## Ti2CS in P63/mmc, +2% biaxial strain in the (0001) plane
RPBE results
average volume per atom: 13.2 Å^3/atom
experiment: unstrained Ti2CS (P63/mmc): volume 12.49 Å³/atom (diffraction)

## AlBNAs in R3m
LAK results
E_form: -0.63 eV atom⁻¹